Calculated properties

Calculations on a Se<sub>Te</sub> center in chalcopyrite AgInTe<sub>2</sub> (on 1 of 16 sublattice sites) with vdW-DF (remark: doubtful: it includes the strain energy of another functional's geometry) yield a substitution energy E<sub>sub</sub> of -0.27 eV.
Calculations on NbSc<sub>2</sub>Si<sub>2</sub> [P4/mbm] with SevenNet-l3i5 (machine-learned potential) yield a ΔH<sub>f</sub> of -0.73 eV atom⁻¹.
Calculations on a Ge<sub>Se</sub> center (site 2 of 4) in 4Hc-Se<sub>2</sub>Ta (4.17% Ge-doped) with mBEEF yield a DOS within ~0.4 eV of E<sub>F</sub> of 0.641 states/eV per atom.
With DFT (r2SCAN), we obtain for a C<sub>S</sub> center (site 1 of 3) in monoclinic Ga<sub>2</sub>S<sub>3</sub> (on 1 of 24 sublattice sites) (remark: doubtful: the moment doesn't fit the electron count, so bands are partly filled on this k-mesh) a theoretical widest band gap in the vicinity of the Fermi level of 1.531 eV and a theoretical energy gap between occupied and unoccupied states of 0.000 eV. When undoped Ga2S3 (Cc) is measured, the band gap is 2.8 eV.
With hybrid DFT (HSE06), we obtain for cubic diamond (C) a theoretical widest band gap in the vicinity of the Fermi level of 5.314 eV and a theoretical energy gap between occupied and unoccupied states of 5.314 eV. When it is measured, the band gap is 5.47 eV (diamond).
With DFT (LDA), we obtain for a neutral W vacancy (next to 1 S and 5 Se) in TaW3S3Se5 [Pm] (24-atom cell) a DOS within ~0.4 eV of E<sub>F</sub> of 0.425 states/eV per atom.
Calculations on Cu<sub>2</sub>FeNiZr<sub>8</sub> [P422] with MACE-MPA-0 (machine-learned potential) yield a G<sub>VRH</sub> of 23.39 GPa, an E<sub>VRH</sub> of 65.44 GPa, a maximum phonon frequency at Γ (simulation cell) of 210.8 cm-1, an alloy formation enthalpy from the I422 parent compounds Zr<sub>4</sub>CuNi and Zr<sub>4</sub>CuFe of -4.453 meV atom⁻¹, a ν (Hill average) of 0.399 and a polycrystalline longitudinal elastic wave velocity v<sub>l</sub> of 4.430 km/s.
Calculations on the (010) surface of Au<sub>3</sub>Sn<sub>2</sub> [Fdd2] (d<sub>slab</sub> = 3.5 Å) with DFT (r2SCAN) yield a γ<sub>surf</sub> of 0.59 J/m2.
With DFT-PBEsol, we obtain for a neutral V<sub>K</sub> center in K<sub>2</sub>Se<sub>5</sub> [C2/m] (K-rich limit, 28-atom supercell) a formation energy of 2.70 eV.
Calculations on the (100) surface of CsS<sub>2</sub>SeTi [P-1] (d<sub>slab</sub> = 21.5 Å) with DFT-PBEsol yield a theoretical E<sub>g</sub> (direct) of 0.910 eV.
With rev-vdW-DF2, we obtain for a neutral Li<sub>i</sub> center in Pb<sub>4</sub>S<sub>2</sub>SeTe [P-1] (32-atom host supercell) a theoretical widest band gap in the vicinity of the Fermi level of 0.373 eV and a theoretical energy gap between occupied and unoccupied states of 0.000 eV.
Calculations on HSSc [P-6m2] with r2SCAN+D3(BJ)-ATM yield a ΔH<sub>f</sub> of -1.66 eV atom⁻¹.
With MACE-MPA-0+D3(BJ) (machine-learned potential), we obtain for Cd<sub>2</sub>Mg<sub>2</sub>Se<sub>3</sub>Te [R3m] (remark: without LO-TO splitting) a highest-frequency Γ mode without LO–TO splitting of 298 cm-1.
Calculations on F<sub>6</sub>LaNaSr [P3] with DFT (r2SCAN) yield a theoretical widest band gap in the vicinity of the Fermi level of 7.394 eV and a theoretical energy gap between occupied and unoccupied states of 7.394 eV.
With DFT-PBEsol, we obtain for Bi<sub>4</sub>U<sub>3</sub>Y [Pm-3m] a density ρ of 11.20 g/cm³, a mean distance to the closest neighbouring atom of 3.120 angstrom, an a-axis lattice constant of 6.239 angstrom, an average bond length from U to its 6 closest atoms of 3.120 angstrom and an average bond length from Y to its 6 closest atoms of 3.120 angstrom.
Calculations on a Ge<sub>In</sub> center (site 3 of 4) in AsIn<sub>7</sub>P<sub>6</sub> [Imm2] (on 1 of 14 sublattice sites) with PET-OMAD-S (machine-learned potential) yield a substitution energy E<sub>sub</sub> of 0.54 eV.